* tetragonal GaNbZr (I4/mmm): DFT (PBEsol) formation energy -0.48 eV/atom
* monoclinic ordered PtSe₁.₄Te₀.₆ (Cm), two-dimensional crystal, 2 layers thick: HSE06+D3(BJ) calculated Eg^dir 0.561 eV
* WMo3S8 (P-6m2), neutral Mo vacancy (site 2 of 2), 48-atom cell: EV93 (remark: doubtful: the moment doesn't fit the electron count, so bands are partly filled on this k-mesh) total spin moment ms of the cell 1.773 μ_B, largest local spin magnetic moment μ_spin 0.280 μ_B
* trigonal HfNSc (112̄0) surface (P3m1), 8.0 Å thin film: r2SCAN meta-GGA work function Φ 3.25 eV
* monoclinic MoO₆Sr₂W (C2/m): PET-OMat-S (machine-learned potential) Hill-averaged shear modulus GH 41.97 GPa, E_Hill 115.3 GPa, highest Γ-point phonon frequency of the simulation cell 765.7 1/cm, mixing energy relative to SrMoO₃ and SrWO₃ in the Imma structure -58.73 meV per atom, isotropic Poisson ratio (VRH) 0.373, longitudinal wave speed cL in a polycrystal 5.558 km s⁻¹
* monoclinic C₂Ni₃Pd₃ (C2): r2SCAN+rVV10 (remark: doubtful: it includes the strain energy of another functional's geometry) mixing energy relative to Ni₃C and Pd₃C in the R3̄c structure 48.15 meV per atom
* trigonal As₆Cu₆HfZr₂ (P3̄1m): DFT (PBEsol) mean density of states in a window of roughly ±0.4 eV centred on EF 0.211 states/eV per atom, mixing energy relative to Cu₂HfAs₂ and Cu₂ZrAs₂ in the P3̄m1 structure 0.247 meV per atom
* Nb5Ir4Rh (P4/mmm), (101) surface, 11.2 Å film: DFT (PBEsol) mean density of states in a window of roughly ±0.2 eV centred on EF 0.834 states/eV per atom
* monoclinic C₆Ti₅Zr (C2/m), B_C (site 1 of 2), 1/18 substitution: r2SCAN meta-GGA length of lattice vector a 5.404 Å, length of lattice vector b 9.354 Å, lattice constant c 5.402 Å, ⟨dNN⟩ (dopant site, 6-fold coordination) 2.251 Å, relative change in mean atomic volume 0.653 %
* hexagonal Br₂FY (P6₃/mmc), two-dimensional crystal, 2 layers thick: rSCAN ionisation energy 7.90 eV
* trigonal PtSc₆Sn₂ (P31m), Ptᵢ⁰, 27-atom supercell: HSE06 hybrid DFT mean density of states in a window of roughly ±0.4 eV centred on EF 0.709 states/eV per atom
* hexagonal MgMoN₂ (P6₃/mmc), Sn_Mg, 1/8 substitution: r2SCAN+rVV10 (remark: doubtful: it includes the strain energy of another functional's geometry) substitution energy E_sub 6.09 eV
* monoclinic GaSbSe₂Te (Pm): HSE06+D3 calculated bandgap energy 0.91 eV
* triclinic MoN₃W₂ (P1), v_W⁰ (site 3 of 3), 36-atom supercell: r2SCAN meta-GGA mean density of states in a window of roughly ±0.4 eV centred on EF 0.450 states/eV per atom
* tetragonal F₆Fr₂KNi (I4/mmm): DFT (PBEsol) largest local spin magnetic moment μ_spin 0.754 μ_B
* trigonal Hg₂SeTe₃Zn₂ (P3m1), v_Zn⁰ (site 2 of 2), 32-atom supercell: rev-vdW-DF2 calculated energy gap between occupied and unoccupied states 0.000 eV
* tetragonal MnNi₆Ta (P4/mmm): r2SCAN meta-GGA magnetic moment 0.60 μ_B/atom
* rock-salt cadmium monosulfide: r2SCAN meta-GGA length of lattice vector a 5.460 Å, D_calc 5.897 g/cm^3, average nearest-neighbour interatomic distance 2.730 Å, average distance between Cd and its 6 nearest neighbours 2.730 Å [measured: a = 5.464 Å (powder); CdS (greenockite, P63mc): density = 4.9 g/cm³ (298 K, specific gravity)]
* tetragonal B₂CNi₂Tb (I4/mmm): HSE06 hybrid DFT mean density of states in a window of roughly ±0.2 eV centred on EF 0.280 states/eV per atom, spin polarization ratio near the Fermi energy 21.26 %, largest local spin magnetic moment μ_spin 5.982 μ_B
* tetragonal In₁₁La₃Pd (P4/mmm): r2SCAN meta-GGA mean density of states in a window of roughly ±0.4 eV centred on EF 0.454 states/eV per atom
* hexagonal ordered YTe₀.₅Se₀.₅ (112̄0) surface (P6₃/mmc), 10.2 Å thin film: r2SCAN meta-GGA calculated bandgap energy 0.00 eV
* cubic CoNiSnZr (110) surface (F4̄3m), 6.6 Å thin film: DFT (PBEsol) γ_surf 1.62 J m⁻²
* tetragonal Cu₄Ni₄Sr₃ (I4̄2m), Au_Cu, 1/12 substitution: optB88-vdW mean density of states in a window of roughly ±0.4 eV centred on EF 0.760 states/eV per atom
* KCu2BiCl6 (P-1), neutral Ar interstitial, 30-atom cell, from the pure elements: HSE06 hybrid DFT (remark: doubtful: it includes the strain energy of another functional's geometry) defect formation energy 0.77 eV